DFT results

| crystal | space group | system | method | static dielectric constant κ | observed |
|---|---|---|---|---|---|
| stannic sulfide | Fd-3m | uniaxial strain ε = +1% along [110] | r2SCAN | 13 | unstrained SnS2 (P-3m1): static permittivity 6.2 (along c) |
| YAH (yttrium monoaluminate) | - | - | PBEsol | 16 | YAlO3 (Pnma): static permittivity 15.7 (at 10 GHz) |